compound  symmetry  experiment  functional  result
CaMgNi4  F-43m  -  DFT-r2SCAN  formation energy -0.1 eV/atom
TaIr3  P63/mmc, no. 194  -  DFT-PBE  formation energy -0.7 eV/atom
K2CuP  Cmcm, no. 63  -  r2SCAN+rVV10  volumetric mass density 2.82 g/cm^3; energy above the convex hull of competing phases -30 meV per atom; cohesive energy of the solid 2.81 eV/atom
PdPtSe2  P42/m, no. 84  -  DFT-r2SCAN  elastic shear modulus 32 GPa; Young's modulus 87 GPa
LiTl2Br6  P-1  -  DFT-r2SCAN  mean atomic volume 31 Å3/atom
NaPr2IrO6  P21/c, no. 14  volume 13.03 Å³/atom (diffraction)  DFT-r2SCAN  mean atomic volume 13 Å3/atom
Ta5Pt6Sn6  Cm, no. 8  -  DFT-PBE  net magnetization 0.0 μB/atom
Cs3Fe2Cl7F2  C2, no. 5  -  r2SCAN+U+rVV10  volumetric mass density 3.52 g/cm^3